{"formula": "γ-TaNO", "xc": "SevenNet-0 (machine-learned potential)", "volume per atom [Å³/atom]": 13.8, "lab value": "volume 13.51 Å³/atom (diffraction)"}
{"formula": "GeSb2Te4 (GST124)", "sg": "R3m", "xc": "rev-vdW-DF2", "volume per atom [Å³/atom]": 31.2}